DFT results

tetragonal MgSn2Y (I4/mmm, no. 139) by optB88-vdW (remark: doubtful: it includes the strain energy of another functional's geometry) → formation energy per atom -0.36 eV atom⁻¹
SrPdO3 (C2/m), +1% biaxial strain in the (010) plane by r²SCAN → low-frequency dielectric constant 17.2
tetragonal MoRh2W (P4/mmm, no. 123) by HSE → Debye temperature from elastic wave velocities 481.0 K
Sr2CoZnO2Se2 (P3m1), -0.5% uniaxial strain along [11-20] by CHGNet 0.3.0+D3(BJ) (machine-learned potential) (remark: not the ground state) → V/N 20.1 Å³/atom
trigonal F6HfKNa (P312, no. 149) by SevenNet-0 (machine-learned potential) → V/N 18.2 Å³/atom
hexagonal MnPbY (P6_3/mmc, no. 194), on the lattice of ScMnPb by HISS (remark: doubtful) → lowest zone-center optical phonon frequency (negative if imaginary) 69.01 cm^-1
hexagonal AlBa2SiZn2 (P-6m2, no. 187), on the lattice of Ba2Zn2SiSn by GGA-PBEsol → DOS within ~0.2 eV of E_F 0.634 states/eV per atom, Drude ħω_p (rms average over x, y and z) 3.113 eV, Drude ħω_p (ab-plane component) 3.746 eV, ω_p ∥ c 1.004 eV, direction-averaged resistivity scaling figure of merit (ρ_0λ) 24.52 10⁻¹⁶ Ω m², ρ_0λ within the basal plane 17.33 10⁻¹⁶ Ω m²
trigonal BiIS (P3m1, no. 156) by rVV10 → V/N 33.3 Å³/atom; vs observed: BiIS (Pnma): volume = 29.62 Å³/atom (diffraction)
hexagonal Al2Ir (P-62m, no. 189) by GGA-PBEsol → lowest zone-center optical phonon frequency (negative if imaginary) 95.34 cm^-1, phonon resistivity ρ_ph perpendicular to c at T = 300 K 8.679 μΩ·cm, phonon contribution to the c-axis resistivity at 300 K 16.82 μΩ·cm, electron-phonon mass enhancement parameter λ 0.189, 300 K electron mean free path 20.08 nm
trigonal Hg3S5Se3Zn5 (P3m1, no. 156), +1.2% biaxial strain in the (0001) plane by PET-OMAD-S (machine-learned potential) → V/N 22.9 Å³/atom
monoclinic GaMnO8P2 (C2, no. 5) by r2SCAN+rVV10 → V/N 13.0 Å³/atom
In3AlNSb3 (Amm2) by r²SCAN → formation energy per atom -0.01 eV atom⁻¹
IrRh2Zn (Cmmm) by MACE-MPA-0 (machine-learned potential) → lowest zone-center optical phonon frequency (negative if imaginary) 77.27 cm^-1
tetragonal Ca3N6W2 (I4/mmm, no. 139) by PET-OMat-S (machine-learned potential) (remark: without LO-TO splitting) → maximum zone-center phonon frequency (no LO-TO splitting) 901 cm^-1
VZr2S3Se3 (P3m1) by HSE → DOS within ~0.2 eV of E_F 0.189 states/eV per atom, electron spin polarization in an energy window around E_F 85.88 %, largest atomic spin magnetic moment 1.648 Bohr magnetons
monoclinic AgCu2Zn (Pm, no. 6) by GGA-PBEsol (remark: without LO-TO splitting) → maximum zone-center phonon frequency (no LO-TO splitting) 229 cm^-1